SiO2 (space group Cmc21)
functional: HSE06
computed direct gap E_g^dir: 7.71 eV
experimental value: SiO2 (P42/mnm): optical gap 8.75 eV (single crystal, 290 K, optical absorption threshold)

ordered Ag3AuTe1.5S0.5 (space group R32)
functional: HSE06
computed direct gap E_g^dir: 0.75 eV